ordered Hf₀.₅Ti₀.₅O₂ (P2₁/m), (010) face, thickness t = 7.3 Å by LAK (remark: doubtful: it includes the strain energy of another functional's geometry) => γ_surf 0.8 J/m²
LiScO₂ (P4₁2₁2), (001) face, thickness t = 6.6 Å by rSCAN => calculated lowest direct bandgap 3.825 eV
defect chalcopyrite CdAl2Te4 (I-4) by DFT (PBEsol) => lattice parameter a 6.125 angstrom, unit-cell parameter c 11.78 angstrom, calculated density 5.085 g/cc, average nearest-neighbor distance ⟨dNN⟩ 2.658 angstrom, Al–neighbour distance averaged over the 4 closest atoms 2.636 angstrom [measured: a = 6.011, c = 12.21 Å (defect chalcopyrite (uncertain), 298 K), density = 5.1 g/cm³ (defect chalcopyrite, structure assignment uncertain)]
TiGa₃ (Pm-3m), (111) face, thickness t = 11.4 Å by WC => vacuum work function 4.3 eV
ordered In₀.₆Ga₀.₄As (Cm), (010) face, thickness t = 6.4 Å by PBE+D3(BJ) (remark: doubtful: it includes the strain energy of another functional's geometry) => γ_surf 0.7 J/m²
ordered W₀.₅Mo₀.₅N (P3m1) by PBE+U => D(E) averaged from about 0.4 eV below to about 0.4 eV above EF 0.345 states/eV per atom
Sn₂Si₄C₃Ge₃ (Pmm2) by DFT (PBEsol) => D(E) averaged from about 0.4 eV below to about 0.4 eV above EF 0.063 states/eV per atom
ordered Mg₀.₆Zn₀.₄O (C2/m), (100) face, thickness t = 8.7 Å by PBE+D3 => VBM depth below vacuum 4.2 eV
wurtzite CdO, neutral Xeᵢ, supercell size: 36 atoms, chemical potential limit: O-rich by MACE-MPA-0+D3(BJ) (machine-learned potential) => ΔEf 3.3 eV
CdHg5Te6 (P1), Bi substituting for Te (site 6 of 6), 8.33% Bi by TPSS => calculated maximum bandgap in the neighbourhood of the Fermi energy 0.416 eV, calculated E_gap (HOMO-LUMO) 0.000 eV
rutile GeO2 (P42/mnm), (001) surface, 7.3 Å film by DFT (PBEsol) => VBM depth below vacuum 7.1 eV
AuAg₉InSn (P4mm) by DFT (PBEsol) => D(E) averaged from about 0.4 eV below to about 0.4 eV above EF 0.288 states/eV per atom
Ag₃In₄Bi (Pm) by DFT (PBEsol) => lattice parameter a 5.746 angstrom, lattice parameter b 4.509 angstrom, unit-cell parameter c 7.098 angstrom, calculated density 8.963 g/cc, average nearest-neighbor distance ⟨dNN⟩ 2.868 angstrom, Bi–neighbour distance averaged over the 5 closest atoms 3.052 angstrom
AlIn₃AsSb₃ (R3m) by DFT (PBEsol) => Hill shear modulus 22.37 GPa, aggregate Young's modulus Y (VRH) 57.89 GPa, highest phonon frequency at q = 0 for the cell used in the calculation 302.4 cm⁻¹, E_mix (ref. In₄AsSb₃ and Al₄AsSb₃, both P-43m) 6.086 meV/atom, Poisson's ratio (Voigt–Reuss–Hill average) 0.294, empirical-model Hv 3.378 GPa
W₂B (I4/mcm) by DFT (LDA) => D(E) averaged from about 0.4 eV below to about 0.4 eV above EF 0.548 states/eV per atom
BiSbTe₃ (P2/m), two-dimensional crystal, 1L nanosheet by PBE+D3(BJ) => enthalpy of formation -0.1 eV per atom
Hf₂CoNi₃Si₄ (Cm) by PET-OMat-S (machine-learned potential) => Hill shear modulus 69.84 GPa, aggregate Young's modulus Y (VRH) 185.1 GPa
α-NaS (P-62m) by PBE+D3(BJ) (remark: doubtful: it includes the strain energy of another functional's geometry) => enthalpy of formation -1.0 eV per atom [measured: formation enthalpy = -48.1 kcal/mol (298 K)]
YIn₃N₄ (Pm-3m), neutral V_N (next to 4 In and 2 Y), 32-atom simulation cell by DFT (PBEsol) => D(E) averaged from about 0.4 eV below to about 0.4 eV above EF 0.142 states/eV per atom
GaIn₂PAs₂ (I-4m2), (100) face, thickness t = 6.3 Å by revPBE+D3 => electron affinity χ 4.4 eV
ThCu2 (P6/mmm) by DFT (PBEsol) => V/N 19 Å^3/atom [measured: volume = 19.29 Å³/atom (diffraction)]
ordered Sb₂Se₀.₇₅S₂.₂₅ (Pm) by PBE+D3(BJ) => direction-averaged hole mass mh (harmonic mean) 0.910 m0, E_mix (ref. Sb₂Se₃ and Sb₂S₃, both Pnma) 1.980 meV/atom
InScZnO₄ (R3m), (11-20) face, thickness t = 3.4 Å by DFT (PBEsol) => electron affinity χ 3.7 eV
TiW₂ (C2/m), (001) face, thickness t = 9.0 Å by DFT (LDA) => D(E) averaged from about 0.2 eV below to about 0.2 eV above EF 1.011 states/eV per atom